Formula & Symmetry & Functional & Result & observed \\
\hline
PdAg$_2$Zn$_4$ & P2/m & r2SCAN & n(Pd 4d) per atom summed over filled states 9.6; DOS-weighted average of E − E$_F$ over occupied Pd 4d states -3.03 eV; n(Ag 4d) per atom summed over filled states 9.9; DOS-weighted average of E − E$_F$ over occupied Ag 4d states -5.10 eV; n(Zn 3d) per atom summed over filled states 10; DOS-weighted average of E − E$_F$ over occupied Zn 3d states -7.65 eV & - \\
rhombohedral LaFeO$_3$ & - & GW (G0W0 from r2SCAN) & theoretical energy band gap 3.03 eV & - \\
CsMo$_2$O$_2$(PO$_4$)(P$_2$O$_7$) & P2/c & HSE06 & theoretical lowest direct bandgap 3.16 eV & - \\
TlH$_2$PO$_4$ & P2$_1$/c & r2SCAN & average volume per atom 12.8 A^3/atom & volume 13.37 Å³/atom (300 K, diffraction) \\
MgHg$_2$S$_3$ & Imm2 & r2SCAN+rVV10 & hole effective mass along the a axis 0.30 m_0; effective mass of holes in the c direction 1.1 m_0; m$_h$* along b 4.0 m_0 & - \\
Ba2MgIn2P4 & C2/m & HSE06 & theoretical lowest direct bandgap 1.49 eV; theoretical band gap including spin-orbit coupling 1.08 eV & - \\
Ta$_3$V$_8$Pt & R3m & r2SCAN & reflectivity for light of wavelength 450 nm 57 %; reflectivity for light of wavelength 550 nm 61 %; reflectivity for light of wavelength 633 nm 61 %; reflectivity for light of wavelength 650 nm 61 % & - \\
Nb$_6$Ru$_5$Pt & C2/m & r2SCAN & bulk resistivity times mean free path along the axis where the product is largest 19.0 ×10⁻¹⁶ Ω m² & - \\
Al$_2$CrS$_4$ & P$\bar{1}$ & r2SCAN & Al–S nearest-neighbor distance 2.36 Å; Cr–S nearest-neighbor distance 2.44 Å & - \\
ZnMnSnO$_4$ & P4$_1$22 & r2SCAN+U & n(Sn 5p) per atom summed over filled states 0.9; VBM-referenced center of mass of the occupied Sn 5p partial DOS -4.68 eV; n(O 2p) per atom summed over filled states 5.2; VBM-referenced center of mass of the occupied O 2p partial DOS -3.24 eV & - \\
C15H9F3O2 & P21 & r2SCAN+rVV10 & formation energy from the elements -0.32 eV atom⁻¹ & - \\
C$_5$H$_2$F$_2$N$_2$O$_3$ & P2$_1$/c & r2SCAN+rVV10 & electron DOS effective mass 4.1 m_0; effective DOS N$_c$ (T = 300 K) 2e+20 per cm³; ΔE to next CB 0.00 eV; hole effective mass m$_h$* 4.7 m_0; m$_{dh}$* 4.0 m_0; valence band effective density of states N$_v$ at 300 K 2e+20 per cm³ & - \\
ZrNiSi$_2$ & Immm & r2SCAN & bulk resistivity times mean free path along the axis where the product is largest 55.5 ×10⁻¹⁶ Ω m² & - \\
RbAtF$_2$ & R$\bar{3}$m & r2SCAN shifted to the HSE06 gap & n$_∞$ 1.62; high-frequency dielectric constant 2.64; n(589 nm) 1.65; birefringence Δn at long wavelengths 0.156; birefringence Δn at 589 nm 0.166; constringence 30 & - \\
Y$_2$Rh$_4$Ge$_3$Sb & P$\bar{4}$m2 & r2SCAN & ε$_1$ at 633 nm -3.4; imaginary part of the dielectric function at 633 nm 16 & - \\
Sr$_3$Au$_4$Al$_2$ & C2/m & r2SCAN & average volume per atom 25.0 A^3/atom & - \\
(H$_3$S)(BF$_4$) & P$\bar{1}$ & r2SCAN+rVV10 & effective mass of holes at 19° to the ac-plane normal 4.2 m_0; effective hole mass along a direction 26° from the a axis 5.2 m_0; hole effective mass at 17° from [10$\bar{1}$] 5.9 m_0 & - \\
C$_7$H$_{10}$N$_2$O$_2$ & P$\bar{1}$ & r2SCAN+rVV10 & elastic stiffness constant C$_{11}$ 42.0 GPa; elastic stiffness constant C$_{12}$ 4.7 GPa; elastic stiffness constant C$_{13}$ 6.0 GPa; elastic stiffness constant C$_{22}$ 19.9 GPa; elastic stiffness constant C$_{23}$ 15.4 GPa; elastic stiffness constant C$_{33}$ 25.7 GPa & - \\
CsRbPbSe$_2$ & C2/m & r2SCAN+rVV10 & theoretical smallest same-k valence-to-conduction gap with SOC 1.28 eV & - \\
MnF5 & Pbcm & r2SCAN+U+rVV10 & electric field gradient V$_{zz}$ at Mn 6.64 ×10²¹ V/m²; Mn quadrupolar asymmetry parameter η$_Q$ 0.66; absolute value of the nuclear quadrupole coupling constant of manganese 53.0 MHz; maximum manganese nuclear quadrupole resonance (NQR) frequency 14.8 MHz & - \\
CaAg$_5$Zn$_7$ & Imm2 & r2SCAN & average Bader volume per Ca atom 14.3 Å3; average Bader volume per Ag atom 19.4 Å3; average Bader volume per Zn atom 16.1 Å3 & - \\
Co$_4$Al$_3$Ge & Pmmm & r2SCAN & average Bader volume per Co atom 15.9 Å3; average Bader volume per Al atom 5.1 Å3; average Bader volume per Ge atom 13.2 Å3 & - \\
SrRhGeN & P4/nmm & r2SCAN & reflectivity for light of wavelength 450 nm 33 %; reflectivity for light of wavelength 550 nm 40 %; reflectivity for light of wavelength 633 nm 43 %; reflectivity for light of wavelength 650 nm 42 % & - \\
Ti3Rh2Zn & P-3m1 & r2SCAN & CIELAB lightness L* 75; a* value 5; b* value 1; C* 5 & - \\